Ti2MnSeS5 (space group Cm) by r2SCAN+rVV10 => mean atomic volume 19 Å^3/atom
Mo₂Co₃Si₄ (space group Imm2, No. 44) by DFT-PBEsol => mean atomic volume 13 Å^3/atom
NiAs-type MgSe (space group P6₃/mmc, No. 194) by BEEF-vdW => mean atomic volume 21 Å^3/atom
Cd₃Y₃PtCu₂ (space group P-62m, No. 189) by DFT-r2SCAN => mean atomic volume 21 Å^3/atom
Pb2TiSnO6 (space group P4/mmm) by DFT-r2SCAN => mean atomic volume 13 Å^3/atom
HfZrTi₆Mn₄ (space group I4/mmm, No. 139) by DFT-PBEsol => mean atomic volume 15 Å^3/atom
SnGe₃ (space group P2/m, No. 10) by PET-OMat-S (machine-learned potential) => mean atomic volume 27 Å^3/atom
LaCu2F6 (space group C2/m) by PET-OMat-S (machine-learned potential) => mean atomic volume 15 Å^3/atom
LaPtGe2 (space group Cmcm) by PET-OMat-S (machine-learned potential) => mean atomic volume 22 Å^3/atom
Nb₄MnRuIr₆ (space group C2/m, No. 12) by PET-OMat-S (machine-learned potential) => mean atomic volume 15 Å^3/atom
V₃AlN (space group Cmcm, No. 63) by DFT-HSE06 => mean atomic volume 12 Å^3/atom
KPF₆ (space group R-3, No. 148) by PET-MAD-S 1.6 (machine-learned potential) => mean atomic volume 13 Å^3/atom; vs lab value: KPF6 (Pa-3): volume 14.32 Å³/atom (diffraction)
V₂SeS₃H₂ (space group Pm, No. 6) by r2SCAN+D3(BJ) => mean atomic volume 14 Å^3/atom
Cr2CuAgSbS6 (space group C2) by MACE-MPA-0 (machine-learned potential) => mean atomic volume 22 Å^3/atom
LaGaTeS (space group Pm, No. 6) by DFT-r2SCAN => mean atomic volume 27 Å^3/atom
NbWS₃Se (space group P1, No. 1) by rev-vdW-DF2 => mean atomic volume 19 Å^3/atom
Co₃RhAs₄S₄ (space group R3, No. 146) by DFT-r2SCAN => mean atomic volume 15 Å^3/atom
ScTa₅Nb₃ (space group Imm2, No. 44) by DFT-HSE06 => mean atomic volume 19 Å^3/atom
AgCdHgAlS4 (space group Ama2) by DFT-HSE06 => mean atomic volume 24 Å^3/atom
In₅Ga₃ (space group Fmmm, No. 69) by DFT-r2SCAN => mean atomic volume 23 Å^3/atom
Ti₂AgAu₃Ga₂ (space group P4mm, No. 99) by DFT-r2SCAN => mean atomic volume 17 Å^3/atom
SrCaRu4Ga10 (space group C2/m) by PET-MAD-S 1.6 (machine-learned potential) => mean atomic volume 18 Å^3/atom
SnS₂ (space group Fd-3m, No. 227) by DFT-PBEsol => mean atomic volume 23 Å^3/atom
Zn₆Te₅Se (space group I222, No. 23) by DFT-PBEsol => mean atomic volume 24 Å^3/atom
HfAu₄ (space group Fmmm, No. 69) by DFT-PBEsol (remark: doubtful: it relaxed to a cell whose proportions differ from the given one's by over 8%) => mean atomic volume 18 Å^3/atom
Y₆AsBi₅ (space group C2/m, No. 12) by DFT-r2SCAN => mean atomic volume 30 Å^3/atom
CsTlF₂ (space group C2/m, No. 12) by DFT-PBEsol => mean atomic volume 24 Å^3/atom
Hf₃ZrN (space group Pm-3m, No. 221) by DFT-HSE06 => mean atomic volume 18 Å^3/atom
CuAg₃Al₃ (space group R3, No. 146) by r2SCAN+SOC => mean atomic volume 16 Å^3/atom
Ta3NbAu2 (space group Fmm2) by DFT-PBEsol => mean atomic volume 18 Å^3/atom
Sc₄FeGa₃ (space group P4/mmm, No. 123) by r2SCAN+rVV10 => mean atomic volume 17 Å^3/atom
La₄AlIn₃Se₈ (space group Cm, No. 8) by DFT-PBEsol => mean atomic volume 25 Å^3/atom